Calculated properties

## InGa₅BAs₇ [#160]
GGA-PBEsol results
a: 3.960 angstrom
lattice constant c: 68.36 angstrom

## 1T-TiTe₂, atomically thin sheet, 1 monolayer
rev-vdW-DF2 results
calculated band gap Eg: 0.00 eV
observed: bulk TiTe2 (P-3m1): band gap 0 eV (metallic, no gap)